With HSE06, we obtain for monoclinic lanthanum scandium oxide (P2<sub>1</sub>/m) a calculated smallest direct gap of 5.410 eV. In the lab, LaScO3 (Pnma) shows a band gap of 6.0 eV (onset of optical conductivity).

Calculations on monoclinic VWMo<sub>2</sub>Se<sub>5</sub>Te<sub>3</sub> (Pm) with LDA (remark: doubtful: it includes the strain energy of another functional's geometry) yield an energy of mixing from Mo3VSe5Te3 and W3VSe5Te3 in the Pm structure of -2.756 meV/atom.

Calculations on monoclinic AlGa<sub>2</sub>InO<sub>6</sub> (C2/c) with r2SCAN+rVV10 (remark: doubtful) yield a hole mass (harmonic mean over directions) of 2.175 m_e.

With HSE06+D3(BJ), we obtain for neutral V<sub>Sb</sub> in triclinic SbN<sub>2</sub>Te<sub>2</sub> (P-1) (35-atom cell, chemical potentials of the pure elements) (remark: doubtful: it includes the strain energy of another functional's geometry) a formation energy of 0.43 eV.

Calculations on hexagonal Pt<sub>2</sub>B (P6<sub>3</sub>/mmc) with SCAN+rVV10 yield a density of states within about 0.4 eV of the Fermi level of 0.485 states/eV per atom.

Calculations on the (11-20) surface of rhombohedral NiCoFe<sub>2</sub> (R3m) (thickness t = 6.2 Å) with r2SCAN+rVV10 (remark: doubtful: the cells may differ in a second way, such as a distortion that only some of them made, so their differences needn't come from the stated change) yield a density of states within about 0.2 eV of the Fermi level of 0.668 states/eV per atom and a spin polarisation near the Fermi level of -62.13 %.

Calculations on a neutral Zr-on-Rh antisite in Zr2MoRh (Fm-3m) (32-atom cell) with r2SCAN-L (remark: doubtful) yield a density of states within about 0.4 eV of the Fermi level of 0.731 states/eV per atom.

With r2SCAN+SOC, we obtain for the (11-20) surface of RbKCd2As2 (P-3m1) (9.0 Å film) (remark: doubtful: it includes the strain energy of another functional's geometry) a surface energy of 0.45 J/m2.

With PBEsol, we obtain for neutral Vac<sub>Ti</sub> (site 2 of 2) in orthorhombic VTi<sub>3</sub>O<sub>8</sub> (Immm) (36 atoms/cell) a mean outward shift of the defect site's first shell of neighbours of 0.148 Å and a largest shift of a host atom of 0.226 Å.

Calculations on rhombohedral ThOHCl (R-3m) with r2SCAN+D4 yield a calculated widest gap near the Fermi level of 4.167 eV and a calculated gap between filled and empty levels of 4.167 eV.

Calculations on neutral Bi<sub>In</sub> (site 3 of 3) in trigonal BiInAu (P3m1) (36 atoms/cell) with PBEsol yield a density of states within about 0.4 eV of the Fermi level of 0.389 states/eV per atom.

Calculations on tetragonal AlFeMn<sub>2</sub> (P4mm) with r2SCAN (remark: doubtful) yield a lattice constant a of 2.683 Å and a lattice constant c of 7.166 Å.

Calculations on the (001) surface of orthorhombic AuPdMg<sub>3</sub> (Cmcm) (thickness t = 9.4 Å) with TM (remark: doubtful: it includes the strain energy of another functional's geometry) yield a surface energy of 1.18 J/m2.

Calculations on MnTe2 (Pa-3) with PBEsol yield a density of states within about 0.4 eV of the Fermi level of 0.868 states/eV per atom, a spin polarisation near the Fermi level of -77.91 % and a largest spin moment on one atom of 1.179 μB. In the lab, it shows an ordered moment of 4.28 μB (for Mn, at 4 K).

Calculations on a neutral Se vacancy (site 2 of 4) in SnPt2S2Se4 (P3m1) (36-atom cell, from the pure elements) with PET-MAD-S 1.6+D3(BJ) (machine-learned potential) yield a formation energy of 2.72 eV.

With LDA, we obtain for cubic Al<sub>8</sub>Ag<sub>7</sub>Ni (Pm-3m) a volume of 15.1 Å³/atom.

With r2SCAN, we obtain for the (11-20) surface of rhombohedral AlBN<sub>2</sub> (R3m) (thickness t = 4.3 Å) an electron affinity of 3.35 eV.

Calculations on the (101) surface of tetragonal GaCuZr<sub>4</sub> (P4/mcc) (thickness t = 8.1 Å) with PBEsol yield a work function of 3.65 eV.

Calculations on the (110) surface of tetragonal ordered W<sub>0.625</sub>Mo<sub>0.375</sub> (P4/mmm) (thickness t = 11.1 Å) with HSE06 (remark: doubtful) yield a density of states within about 0.2 eV of the Fermi level of 0.592 states/eV per atom.

With PBEsol, we obtain for a neutral Au-on-Si antisite in NpAu2Si2 (I4/mmm) (25-atom cell, from the pure elements) a formation energy of 0.49 eV.

Calculations on the (11-20) surface of trigonal AlIn<sub>2</sub>N<sub>3</sub> (P-3m1) (thickness t = 7.9 Å) with PBEsol yield a work function of 4.48 eV.

Calculations on the (001) surface of orthorhombic Zn<sub>3</sub>Hf<sub>2</sub> (Cmcm) (thickness t = 4.2 Å) with HSE06 yield a work function of 3.89 eV.

Calculations on rhombohedral AuNb<sub>2</sub>C (R3m) with r2SCAN yield a formation energy of -0.47 eV/atom.

With HSE06, we obtain for neutral Li<sub>Mo</sub> in layered MoLiO<sub>2</sub> (R-3m) (28 atoms/cell) a density of states within about 0.4 eV of the Fermi level of 0.135 states/eV per atom.